First-principles data

Compound; Symmetry; Case; Theory; Remark; Result; experimental value
Pu2Au2In; P4/mbm; -; r2SCAN; not the ground state; formation energy per atom -0.68 eV per atom; -
Ho₂CN₂O₂; P3̄m1; -; SevenNet-0 (machine-learned potential); -; V/N 14.0 Å^3/atom; -
IrRhZnGa; F4̄3m; -; LDA; -; V/N 13.1 Å^3/atom; -
Fe₂AlGe; Fmm2; ferromagnetic order; PBEsol; doubtful; spin polarisation near the Fermi level -7.06 %; -
CdZrSi₂O₇; C2; -; HSE06; doubtful: it includes the strain energy of another functional's geometry; formation energy per atom -2.84 eV per atom; -
MnFe₃Ga₄; R3; -; PET-OMat-S (machine-learned potential); without LO-TO splitting; ω_max(Γ) 282 cm⁻¹; -
Sc₄RuPd₂Zn; R3̄m; -; LDA (VWN); doubtful: the k-mesh, or the interpolation on it, may be too coarse; mean density of states in a window of roughly ±0.2 eV centred on EF 0.584 states/eV per atom; -
V₅W₂; R3̄m; -; PBEsol; -; mean density of states in a window of roughly ±0.2 eV centred on EF 1.255 states/eV per atom; -
Nb₈Ga; I4/mmm; -; r2SCAN+SOC; -; V/N 17.7 Å^3/atom; -
1T-vanadium(IV) telluride; -; -3% (0001) biaxial strain; LDA; -; V/N 22.5 Å^3/atom; unstrained VTe2 (C2/m): volume 24.47 Å³/atom (diffraction)
C₃H₉ClSn; P2₁/m; -; HSE06+D3; -; V/N 12.1 Å^3/atom; -
C₆H₁₆Al₂Cl₄N₂; P1̄; -; HSE06+D3; -; calculated Eg^dir 7.236 eV; -
Pb₃ZnSSe₃; Cm; -; HISS; -; calculated E_gap 1.77 eV; -
RuCoNi₂Si₈; R3̄m; -; MACE-MPA-0 (machine-learned potential); -; "arithmetic mean of the Voigt and Reuss shear moduli 39.11 GPa; Young's modulus (Voigt–Reuss–Hill average) 108.9 GPa; single-crystal elastic constant C11 214.3 GPa; single-crystal elastic constant C12 135.9 GPa; single-crystal elastic constant C13 140.1 GPa; single-crystal elastic constant C33 259.9 GPa"; -
MgIn₂S₃; P3̄m1; -; HSE06; -; V/N 20.9 Å^3/atom; -
Y₅SeP₄; R3̄m; -; r2SCAN; -; "crystal density 4.645 g cm⁻³; average nearest-neighbor distance ⟨dNN⟩ 2.810 Å; lattice parameter a 4.026 Å; c-axis lattice parameter 49.46 Å; mean bond length between the Y site and its 6 nearest neighbours 2.851 Å"; -
SbTlF₆; R3̄; -; TM; doubtful: it includes the strain energy of another functional's geometry; formation energy per atom -2.34 eV per atom; -
FePd2Al3; P4/mmm; -; MS0; doubtful: it relaxed to a cell whose proportions differ from the given one's by over 8%; mean density of states in a window of roughly ±0.2 eV centred on EF 0.270 states/eV per atom; -
COTe; R3m; [112̄0] axis strained uniaxially by +2%; vdW-DF-cx; doubtful; electron effective mass m* 1.19 m_e; -
InGa₇Se₇S; P3m1; +2% (0001) biaxial strain; r2SCAN+D3(BJ); -; "lattice parameter a 3.838 Å; c-axis lattice parameter 31.85 Å; crystal density 4.855 g cm⁻³; average nearest-neighbor distance ⟨dNN⟩ 2.473 Å; shortest In nearest-neighbour distance 2.602 Å; distance from In to its farthest first-shell neighbor 2.611 Å"; -
Zr₂Cu₃Ga; Fmmm; -; r2SCAN; -; crystal density 7.760 g cm⁻³; -
La₂OsRhSi₄; Amm2; -; BLYP; -; calculated E_gap 0.00 eV; -
Li7Ag2; P-31m; -; BEEF-vdW; -; V/N 17.8 Å^3/atom; -
Pd₅ZnBi; P4/mmm; +2% (001) biaxial strain; PET-MAD-S 1.6 (machine-learned potential); -; V/N 17.3 Å^3/atom; -
bismuth antimonate; Cmmm; -; SG4; -; calculated Eg^dir 1.916 eV; -
Zn₄TaNbO₉; P3c1; -; PBEsol; doubtful; directionally averaged hole effective mass (harmonic mean) 1.469 m_e; -
C₆H₂B₂Cl₂O₄; P1̄; pressurized to 1 GPa; rVV10; without LO-TO splitting; ω_max(Γ) 3181 cm⁻¹; -
Ti₄PtAl₅; P4/mmm; -; r2SCAN; -; formation energy per atom -0.57 eV per atom; -
Al7P6Sb; Cm; +1.5% uniaxial strain along [010], other dimensions held; HSE06; -; calculated E_gap 1.34 eV; -
BaAl₄; I4/mmm; +0.75% (001) biaxial strain; PBEsol; -; "mean density of states in a window of roughly ±0.2 eV centred on EF 0.290 states/eV per atom; E_strain 0.783 meV/atom; mean in-plane normal stress in the tension-positive convention 0.711 GPa"; -
MnVB6; Cm; -; r2SCAN; -; net magnetization 0.16 μ_B/atom; -
antiperovskite Ca3SnO; Pm-3m; -; r2SCAN+rVV10; doubtful: it includes the strain energy of another functional's geometry; formation energy per atom -1.84 eV per atom; -